Simulation summary

MACE-MPA-0 (machine-learned potential) run on Sn2Ge3Si3 in No. 8 finished: volume = 24.7 Å^3/atom
optB88-vdW run on zinc-blende gallium(III) nitride in No. 216, +2% biaxial strain parallel to (001) finished: volume = 12.1 Å^3/atom [experiment: unstrained GaN (P63mc): volume 11.52 Å³/atom (diffraction)]